Simulation summary

At the PBEsol level, orthorhombic B4 N5 Sc1 [Imm2] shows a mean atomic volume of 7.1 Å^3/atom.

According to PBEsol, orthorhombic perovskite strontium molybdate(IV) [Imma] (-0.75% [001] uniaxial strain) has a mean atomic volume of 12.3 Å^3/atom.

At the PET-OMAD-S+D3(BJ) (machine-learned potential) level, monoclinic tetraphosphorus nonasulfide (P₄S₉) [P2₁/c] shows a mean atomic volume of 22.0 Å^3/atom. In experiments on P4S9 (P21/c), the volume is 25.03 Å³/atom (diffraction).

At the MS2 level, rhombohedral Co3 Ru1 Y2 [R-3m] (remark: doubtful) shows a mean atomic volume of 16.0 Å^3/atom.